DFT results

We ran DFT (PBE) on monoclinic Fe2Ti4O (#12) (+0.5% (001) biaxial strain) (remark: doubtful) and found that its electronic density of states near the Fermi level (within about 0.2 eV) is 0.937 states/eV per atom, its E_strained − E_unstrained is 0.455 meV/atom and its mean in-plane stress (negative in compression) is 1.066 GPa.

We ran DFT (r2SCAN) on FeB-type PtY (+1.2% [001] uniaxial strain) and found that its electronic density of states near the Fermi level (within about 0.2 eV) is 0.588 states/eV per atom, its E_strained − E_unstrained is 0.849 meV/atom and its σ_uniaxial (tensile > 0) is 1.057 GPa.

When C54 titanium disilicide (#70) is calculated with DFT (r2SCAN), the electronic density of states near the Fermi level (within about 0.2 eV) is 0.342 states/eV per atom.

As measured, Co (cubic close-packed (fcc), nanocrystalline, Fm-3m) has an ordered moment of 1.8 μB (film, 21.6 nm, for Co, 300 K, SQUID magnetometry). We ran LDA+SOC on Co (Fm-3m) and found that its electronic density of states near the Fermi level (within about 0.2 eV) is 1.172 states/eV per atom, its average band velocity magnitude at E_F is 3.584 10⁵ m/s and its maximum local spin moment is 1.628 μB.

We ran DFT (PBE) on orthorhombic Cu3Ni (#65) (-1.2% (100) biaxial strain) and found that its electronic density of states near the Fermi level (within about 0.2 eV) is 0.526 states/eV per atom, its average band velocity magnitude at E_F is 4.779 10⁵ m/s, its E_strained − E_unstrained is 3.016 meV/atom and its mean in-plane stress (negative in compression) is -3.155 GPa.

We ran DFT-LDA on CsCl-type GaCo (-4.5% (001) biaxial strain) and found that its electronic density of states near the Fermi level (within about 0.2 eV) is 0.455 states/eV per atom, its average band velocity magnitude at E_F is 4.488 10⁵ m/s and its E_strained − E_unstrained is 17.39 meV/atom.

We ran DFT-LDA on hexagonal MnZr6Te2 (#189) and found that its electronic density of states near the Fermi level (within about 0.2 eV) is 1.010 states/eV per atom and its spin polarisation near the Fermi level is -6.55 %.

When cubic zirconium monoxide is calculated with revPBE, the electronic density of states near the Fermi level (within about 0.2 eV) is 0.483 states/eV per atom.

When gamma′-Fe4C (#221) is calculated with DFT (PBEsol), the electronic density of states near the Fermi level (within about 0.2 eV) is 1.040 states/eV per atom, the spin polarisation near the Fermi level is -75.63 % and the maximum local spin moment is 2.974 μB.

When B2 AgMg is calculated with SCAN, the electronic density of states near the Fermi level (within about 0.2 eV) is 0.263 states/eV per atom and the average band velocity magnitude at E_F is 13.35 10⁵ m/s.

When Mn4N (Pm-3m) is calculated with DFT (PBEsol) (remark: doubtful), the electronic density of states near the Fermi level (within about 0.2 eV) is 0.967 states/eV per atom, the spin polarisation near the Fermi level is 59.81 %, the Voigt–Reuss–Hill shear modulus is 168.9 GPa, the Young's modulus (Voigt–Reuss–Hill average) is 414.9 GPa, the C11 is 556.0 GPa and the C12 is 104.0 GPa.

We ran DFT (r2SCAN) on trigonal NbZrHfS6 (#156) and found that its electronic density of states near the Fermi level (within about 0.2 eV) is 0.275 states/eV per atom.